monoclinic intermetallic ScTi4TaGa8 [C2/m, no. 12], -1% strain applied along the [001] axis
functional: PET-MAD-S 1.6 (machine-learned potential)
volume: 16.2 Å³ per atom

MgSn5O6 [P4mm], +2.4% biaxial strain in the (001) plane
functional: MACE-MPA-0+D3(BJ) (machine-learned potential)
volume: 17.9 Å³ per atom

Ga2InB3P6 [P3m1]
functional: PET-OMAD-S (machine-learned potential)
remark: doubtful: it includes the strain energy of another functional's geometry
formation energy: 0.17 eV per atom

monoclinic Hf5NbC6 (hafnium niobium carbide) [C2/m, no. 12], +1% isotropic strain within the (001) plane
functional: DFT (PBE)
volume: 12.5 Å³ per atom

WReO6 [I4/mmm]
functional: DFT (PBEsol)
remark: doubtful: the k-mesh, or the interpolation on it, may be too coarse
density of states within about 0.4 eV of the Fermi level: 0.148 states/eV per atom

orthorhombic WVSe4 (tungsten vanadium selenide) [Cmmm, no. 65]
functional: DFT (PBE)
density of states within about 0.2 eV of the Fermi level: 0.856 states/eV per atom
spin polarisation near the Fermi level: 13.11 %
largest spin moment on one atom: 0.751 μB

LaAl2Pb2 [P-3m1]
functional: PBE+D3(BJ)
remark: doubtful
density of states within about 0.2 eV of the Fermi level: 0.449 states/eV per atom

orthorhombic zinc metatitanate [Pna21, no. 33], +1.5% isotropic strain within the (001) plane
functional: DFT (PBE)
lattice constant b: 5.164 Å
lattice constant c: 7.592 Å
density: 5.034 g/cm³
mean distance to the nearest neighbour: 1.897 Å
strain normal to the (001) plane: -1.064 %
experiment: unstrained ZnTiO3 (R-3): density = 5.16 g/cm³

tetragonal intermetallic MgLuIn3Al3 [P-4m2, no. 115], lattice fixed to that of MgLuIn3Ga3
functional: DFT (PBEsol)
density of states within about 0.2 eV of the Fermi level: 0.431 states/eV per atom

trigonal Mg3S2Se [P3m1, no. 156], P = 3 GPa
functional: PET-OMat-S (machine-learned potential)
shear modulus (Hill average): 16.15 GPa
Young's modulus (Hill average): 44.64 GPa
elastic constant C11: 90.02 GPa
elastic constant C12: 51.77 GPa
elastic constant C13: 46.44 GPa
elastic constant C33: 97.07 GPa

monoclinic V3Mn3Si2 (vanadium manganese silicide) [Pm, no. 6]
functional: MACE-MPA-0 (machine-learned potential)
volume: 11.9 Å³ per atom

trigonal strontium cerium oxide [P3m1, no. 156], (0001) in-plane biaxial strain of -4.5%, no out-of-plane cell relaxation
functional: DFT (PBE)
energy relative to the unstrained cell: 67.56 meV/atom
mean in-plane stress, positive in tension: -16.58 GPa

cubic gallium monoarsenide
functional: DFT-LDA
volume: 22.3 Å³ per atom
experiment: volume = 22.59 Å³/atom (diffraction)

tetragonal ScInAl2N4 (scandium indium aluminum nitride) [P4/mmm, no. 123]
functional: AM05
remark: doubtful
electron effective mass: 0.26 electron masses

rhombohedral ordered HgSe0.25Te0.75 [R3m, no. 160]
functional: DFT (PBE)
volume: 35.7 Å³ per atom

orthorhombic Cd3MgS2Se2 [Cmm2, no. 35]
functional: MACE-MPA-0+D3(BJ) (machine-learned potential)
shear modulus (Hill average): 12.58 GPa
Young's modulus (Hill average): 34.85 GPa
Poisson's ratio (Hill average): 0.385
longitudinal speed of sound in a polycrystal: 3.820 km/s
transverse speed of sound in a polycrystal: 1.653 km/s
elastic Debye temperature: 187.0 K